First-principles data

crystal & space group & system & method & remark & result & experiment \\
\hline
ZnHfN2 & P3m1 & - & DFT-LDA & doubtful: it includes the strain energy of another functional's geometry & formation energy from the elements -1.35 eV/atom & - \\
Ca2RhNiZn & Imm2 & at 6 GPa & HSE & - & min. optical phonon freq. at Γ (imag. as negative) 119.5 cm^-1 & - \\
SrIn2O4 & Pnma & -0.8% biaxial strain in the (001) plane & r²SCAN & - & energy difference ΔE with respect to the unstrained lattice 1.376 meV/atom; ⟨σ_∥⟩ (tension positive) -2.115 GPa & - \\
vanadium iron antimonide VFeSb & P6₃/mmc, no. 194 & -3% [1-100] uniaxial strain & HISS & doubtful & magnetization M 0.85 μB per atom & - \\
C₄Si₃W & Amm2, no. 38 & - & HSE & without LO-TO splitting & top zone-centre optical mode 866 cm^-1 & - \\
ordered In₀.₇₅Ga₀.₂₅N & I-42m, no. 121 & - & HSE & - & calculated band gap 0.94 eV & - \\
zirconium ruthenium iridium silicide Zr₂Ru₃IrSi₃ & Amm2, no. 38 & - & PBEsol+DMFT & - & largest paramagnetic-state d-shell local moment at long times 0.139 Bohr magnetons; largest instantaneous d-shell magnetic moment 1.480 Bohr magnetons; quasiparticle mass enhancement 1.102 & - \\
divanadium carbide (V₂C) & P-31m, no. 162 & - & optPBE-vdW & - & calculated band gap 0.00 eV & VC0.5 (alloy, orthorhombic, Pbcn): band gap 0 eV (a metal, no gap) \\
K2FeGeTe4 & I-42m & +0.5% uniaxial strain along [001] & SevenNet-l3i5+D3(BJ) (machine-learned potential) & without LO-TO splitting & top zone-centre optical mode 201 cm^-1 & - \\
sodium rubidium thallium fluoride NaRb₂TlF₆ & R-3, no. 148 & (0001) biaxial strain, ε = -2.25% & DFT-LDA & - & calculated band gap 3.66 eV & - \\
strontium palladium hydride SrPdH₂ & R-3m, no. 166 & - & GGA-PBEsol & doubtful & average high-frequency dielectric constant 10.51; long-wavelength refractive index n_∞ averaged over polarisation directions 3.242 & - \\
FNa₂O₂Rh & P-3m1, no. 164 & - & SevenNet-0 (machine-learned potential) & - & C44 28.18 GPa; Poisson's ratio (Hill) 0.342; speed of sound (longitudinal, polycrystalline) 5.339 km/s; isotropic aggregate V_S 2.615 km/s; elastic Debye temperature θ_D 384.8 K & - \\
ZnS & P63mc & - & r²SCAN & without LO-TO splitting & top zone-centre optical mode 342 cm^-1 & ZnS (F-43m): highest zone-centre phonon 278 cm⁻¹ (at 16 K, by Raman scattering) \\
InBAl3N5 & R3m & - & MN15-L & - & electron effective mass m* 0.34 m_e & - \\
ordered Ta₀.₅Nb₀.₅Ru₂Rh & P4/mmm, no. 123 & - & HSE12s & - & density of electronic states g(E) within roughly 0.2 eV on either side of the Fermi level 0.788 states/eV per atom & - \\
ordered Ta₀.₄Nb₀.₆ & Fmmm, no. 69 & - & HSE & without LO-TO splitting & top zone-centre optical mode 166 cm^-1 & - \\
silver vanadium telluride Ag₃VTe₄ & P-43m, no. 215 & (110) biaxial strain, ε = +1% & PET-OMat-S (machine-learned potential) & - & mean atomic volume 34.9 Å³ per atom & - \\
Pt2Si & I4/mmm & - & RPA@r2SCAN & doubtful: it includes the strain energy of another functional's geometry & formation energy from the elements -0.66 eV/atom & formation enthalpy -213 kJ/mol (298 K) \\
CaEu5Zn4Ga2 & I4/mmm & - & r²SCAN & - & energy relative to the composition-weighted average of Ca₃Zn₂Ga and Eu₃Zn₂Ga in their P4/mmm forms -2.264 meV/atom; Poisson's ratio (Hill) 0.246; speed of sound (longitudinal, polycrystalline) 3.250 km/s; isotropic aggregate V_S 1.885 km/s; elastic Debye temperature θ_D 211.1 K & - \\
WMo4C5 & P-6m2 & - & GGA-PBEsol & - & room-temperature resistivity 8.4 micro-ohm cm & - \\
CaSbO2Cl & P21/m & -1% biaxial strain in the (001) plane & GGA-PBEsol & - & low-frequency dielectric constant 12.5 & - \\
Sr2Li2HfSe5 & C2/m & -1.5% biaxial strain in the (001) plane & HSE & - & maximum first-shell Sr–neighbour separation r_max 3.292 Å; strain perpendicular to the (001) plane 1.269 % & - \\
molybdenum lead antimonide Mo₂Pb₃Sb & Fmm2, no. 42 & - & AM05 & - & calculated band gap 0.00 eV & - \\
ordered Hg₀.₈Zn₀.₂S & I-4m2, no. 119 & -0.5% [100] uniaxial strain & HSE & - & calculated band gap 0.74 eV & - \\